Calculations on rock-salt ScN in Fm-3m, No. 225 (under biaxial strain of +0.75% in the (110) plane) with HSE12 yield a volume per atom of 11.5 A^3/atom. Experiment gives unstrained ScN (Fm-3m) a volume of 11.46 Å³/atom (diffraction). With r2SCAN meta-GGA, we obtain for Pb2CdSnTe4 in Fmmm, No. 69 a volume per atom of 32.6 A^3/atom. With PET-MAD-S 1.6 (machine-learned potential), we obtain for Ta2Nb2C3 in C2/m, No. 12 a volume per atom of 12.5 A^3/atom. Calculations on simple cubic Sb with GGA-PBEsol yield a volume per atom of 28.9 A^3/atom. In experiments on it, the volume is 31.55 Å³/atom (diffraction).